At the the study of adsorption in BEEF-vdW (on RPBE's structures) level, the (211) surface of Hf2Si [I4/mcm] shows a BEEF-vdW error estimate for E_ads(O) of 0.30 eV.

As measured, Ti3Sn (P63/mmc) has a density of 6 g/cm³. At the r2SCAN meta-GGA level, Ti3Sn [Cmcm] shows a volumetric mass density of 6.03 g/cc, an energy above the convex hull of competing phases of 5 meV per atom, an atomisation energy per atom of 4.67 eV atom⁻¹ and a DOS(E_F) of 0.71 per eV per atom.

According to r2SCAN meta-GGA, orthorhombic YMg3Ga2 [Immm] has a net spin moment of 0.00 μB per atom.

In the lab, Sr2YTaO6 (P21/c) shows a band gap of 4.7 eV (powder, diffuse reflectance). At the HSE06 hybrid DFT level, monoclinic Sr2YTaO6 (strontium yttrium tantalate) [P2_1/c] shows a calculated lowest direct bandgap of 5.55 eV, a volumetric mass density of 6.40 g/cc and an energy above the convex hull of competing phases of -36 meV per atom.

According to r2SCAN meta-GGA, tetragonal Ti4AlBi2 [I4/mcm] has a bulk modulus of 84 GPa.

According to r2SCAN meta-GGA, tetragonal WMnPt6 [P4/mmm] has a volumetric mass density of 19.26 g/cc, an energy above the convex hull of competing phases of 56 meV per atom, an atomisation energy per atom of 6.01 eV atom⁻¹ and a DOS(E_F) of 0.56 per eV per atom.

According to HSE06 hybrid DFT, rhombohedral TiVI6 [R3] has a calculated bandgap of 1.28 eV.

According to r2SCAN+rVV10, the (100) surface of olivine-type calcium thiosilicate has a surface energy σ of 0.71 J m-2.

Experimentally, LaAlGe (I41md) has a volume of 23.23 Å³/atom (diffraction). At the r2SCAN meta-GGA level, LaAlGe [I41md] shows a mean atomic volume of 23.6 Å³ per atom.

At the r2SCAN meta-GGA level, tetragonal Ag2GaAlSe4 [I-4] shows a volumetric mass density of 5.27 g/cc, an energy above the convex hull of competing phases of 1 meV per atom and an atomisation energy per atom of 3.42 eV atom⁻¹.

According to r2SCAN+rVV10, the (100) surface of Sm2MgSe4 [Fd-3m] has a surface energy σ of 0.63 J m-2.

At the r2SCAN meta-GGA level, trigonal Ti2V4O9 [P-3c1] (element: O, face: (0 1 2)) shows an energy to create one oxygen vacancy on a crystal facet of 5.53 eV.

Experiment gives TlHgCl3 (Pnma) a band gap of 2.74 eV (single crystal, 292 K, optical absorption edge). At the HSE06+D3 level, orthorhombic TlHgCl3 [Pnma] shows a calculated bandgap of 3.76 eV.

At the r2SCAN meta-GGA level, the (110) surface of SrBe8Cd7Si16As32 [I-4] (remark: perhaps lowered by a distortion) shows a surface energy σ of 0.68 J m-2.

According to r2SCAN+rVV10, tetragonal Ga2BiTe [P4/mmm] has a modulus of rigidity (G) of 27 GPa and an elastic modulus of 71 GPa.

According to r2SCAN meta-GGA, orthorhombic CaNiSi [Pnma] has a mean atomic volume of 16.9 Å³ per atom.